Formula & Space group & System & Method & Result & lab value \\
\hline
CoP2 & P21/c & on the r2SCAN structure & G0W0@PBE & calculated direct band gap 0.71 eV & band gap = 0.34 eV (powder, temperature dependence of resistivity) \\
PbCl2-type thorium disulfide & - & - & GW (G0W0@r2SCAN) & calculated direct band gap 2.07 eV; calculated band gap including spin-orbit coupling 2.00 eV; calculated spin-orbit-corrected direct band-gap energy 2.00 eV & - \\
strontium indium rhodium oxide (Sr3InRhO6) & R-3c & - & GW (G0W0@r2SCAN) & calculated direct band gap 3.62 eV; calculated band gap including spin-orbit coupling 3.48 eV; calculated spin-orbit-corrected direct band-gap energy 3.55 eV & - \\
rubidium lithium protactinium telluride (RbLiPa2Te5) & I4/mcm & - & hybrid DFT (HSE06) & calculated direct band gap 0.20 eV & - \\
K3Cu3Th2S7 & Cmcm & on the r2SCAN structure & G0W0@r2SCAN & calculated direct band gap 2.67 eV & optical gap = 2.49 eV (at an unstated temperature, by optical spectroscopy) \\
filled skutterudite ThOs4As12 & - & - & GW (G0W0@r2SCAN) & calculated direct band gap 1.04 eV; calculated spin-orbit-corrected direct band-gap energy 0.85 eV & - \\
lithium silver lead bromide (LiAgPb2Br6) & R3 & - & hybrid DFT (HSE06) & calculated direct band gap 4.09 eV & - \\
zircon lutetium orthovanadate & - & based on the r2SCAN crystal structure & G0W0@r2SCAN, plus r2SCAN's shift by spin-orbit coupling & calculated direct band gap 4.90 eV & band gap = 3.79 eV (normal-incidence reflectance maximum) \\
copper zinc indium sulfide (Cu2ZnIn2S5) & Cm & - & GW (G0W0@r2SCAN) & calculated direct band gap 1.09 eV; calculated band gap including spin-orbit coupling 1.09 eV; calculated spin-orbit-corrected direct band-gap energy 1.09 eV & - \\
CsLu7S11 & Cmce & on the r2SCAN+rVV10 structure & G0W0@HSE06 & calculated direct band gap 3.74 eV & - \\
chalcopyrite copper indium telluride & - & r2SCAN+rVV10 optimized structure & G0W0@PBE & calculated direct band gap 0.79 eV & band gap = 0.97 eV (chalcopyrite, single crystal, 1.1e+17 carriers per cm³, 300 K, n-type, annealed in In, optical absorption) \\
Cu2MgSiSe4 & Pmn21 & - & GW (G0W0@r2SCAN) & calculated direct band gap 2.25 eV; calculated band gap including spin-orbit coupling 2.24 eV; calculated spin-orbit-corrected direct band-gap energy 2.24 eV & - \\
BiCuPtS3 & P212121 & - & GW (G0W0@r2SCAN) & calculated direct band gap 1.08 eV; calculated band gap including spin-orbit coupling 0.83 eV; calculated spin-orbit-corrected direct band-gap energy 0.85 eV & - \\
Cu(C4H4N2)(SCN) & P21 & - & GW (G0W0@r2SCAN) & calculated direct band gap 3.33 eV; calculated band gap including spin-orbit coupling 3.32 eV; calculated spin-orbit-corrected direct band-gap energy 3.32 eV & - \\
Cu2ZnGeSe2S2 & Pmn21 & - & GW (G0W0@r2SCAN) & calculated direct band gap 1.46 eV; calculated band gap including spin-orbit coupling 1.46 eV; calculated spin-orbit-corrected direct band-gap energy 1.46 eV & Cu2ZnGeSe2S2 (alloy, I-4): band gap = 1.69 eV (film, external quantum efficiency edge) \\
potassium copper gallium selenide (K2CuGa3Se6) & C2/c & r2SCAN+rVV10 optimized structure & G0W0@r2SCAN & calculated direct band gap 2.72 eV & - \\
rubidium calcium palladium fluoride (Rb2CaPd3F12) & P-1 & - & DFT (r2SCAN) & calculated direct band gap 1.11 eV & - \\
rutile titanium dioxide & - & based on the r2SCAN crystal structure & evGW0 & calculated direct band gap 3.57 eV & smallest direct gap = 3.2 eV (rutile) \\
La3CuO2S3 & Pnma & based on the r2SCAN crystal structure & G0W0@HSE06 & calculated direct band gap 2.32 eV & - \\
barium yttrium copper telluride (BaYCuTe3) & Cmcm & - & GW (G0W0@r2SCAN) & calculated direct band gap 1.85 eV; calculated band gap including spin-orbit coupling 1.35 eV; calculated spin-orbit-corrected direct band-gap energy 1.68 eV & - \\
potassium neptunium tin chloride (K2NpSnCl8) & P2/m & - & hybrid DFT (HSE06) & calculated direct band gap 1.96 eV & - \\
K2AmTeO6 & Fm-3m & - & DFT (r2SCAN) & calculated direct band gap 0.63 eV & - \\
AgIO3 (silver iodate) & Pca21 & r2SCAN+rVV10 optimized structure & G0W0@r2SCAN & calculated direct band gap 4.45 eV & band gap = 3.4 eV (approximate value) \\
Tl2Ni(SeO3)2 & C2/m & - & hybrid DFT (HSE06) & calculated direct band gap 2.69 eV; calculated band gap including spin-orbit coupling 2.67 eV & - \\
chalcopyrite copper aluminum disulfide & I-42d & based on the r2SCAN crystal structure & G0W0@PBE & calculated direct band gap 3.23 eV & band gap = 3.49 eV (300 K, optical) \\
Pb4V2O4(Se2O5)(SeO3)4 & Fdd2 & based on the r2SCAN crystal structure & G0W0@HSE06 & calculated direct band gap 4.47 eV & - \\
Cu2ZnGeTe3S & Cm & - & GW (G0W0@HSE06) & calculated direct band gap 0.94 eV & - \\
cesium bromide (Cs6Br5) & C2/m & - & hybrid DFT (HSE06) & calculated direct band gap 0.80 eV & - \\
CaIrSiO6 & P-31c & - & DFT (r2SCAN) & calculated direct band gap 0.62 eV; calculated band gap including spin-orbit coupling 0.50 eV & - \\
La3Cu3Sb4 & I-43d & - & GW (G0W0@r2SCAN) & calculated direct band gap 0.58 eV; calculated band gap including spin-orbit coupling 0.46 eV; calculated spin-orbit-corrected direct band-gap energy 0.50 eV & - \\
AgCuAl2Se4 & I-42m & - & GW (G0W0@r2SCAN) & calculated direct band gap 2.02 eV; calculated band gap including spin-orbit coupling 1.98 eV; calculated spin-orbit-corrected direct band-gap energy 1.98 eV & - \\
LiPb(CO3)2 & R-3 & - & hybrid DFT (HSE06) & calculated direct band gap 1.21 eV; calculated band gap including spin-orbit coupling 0.91 eV & - \\